Computed values

PBEsol gives hafnium niobium oxide (HfNb3O8) [P-42m] a ΔH_f of -2.68 eV atom⁻¹.
r2SCAN gives zirconium tungsten nitride (ZrW2N3) [I4/mmm] a ΔH_f of -0.48 eV atom⁻¹.
PBE predicts that zirconium lead sulfide (ZrPbS4) [P3m1] (remark: doubtful: it includes the strain energy of another functional's geometry) has a ΔH_f of -0.78 eV atom⁻¹.
LDA gives Ca5Si3 [I4/mcm] a ΔH_f of -0.52 eV atom⁻¹. When Ca5Si3 (I4/mcm) is measured, the formation enthalpy is -442.4 kJ/mol (powder, 298 K, Knudsen effusion mass spectrometry and microbalance).
r2SCAN predicts that vanadium tantalum molybdenum silicide (V2TaMoSi4) [Pmm2] has a ΔH_f of -0.26 eV atom⁻¹.
PET-OMAD-S+D3(BJ) (machine-learned potential) gives ordered AlTe0.5Se0.25S0.25 [P3m1] a ΔH_f of -0.43 eV atom⁻¹.
WC predicts that diniobium pentoxide [Pmm2] (remark: doubtful: it includes the strain energy of another functional's geometry) has a ΔH_f of -2.69 eV atom⁻¹. In experiments on Nb2O5 (phase not stated), the formation enthalpy is -1901 kJ/mol (298 K).
PBE+D3 gives AlB5Sb6 [Amm2] a ΔH_f of 0.89 eV atom⁻¹.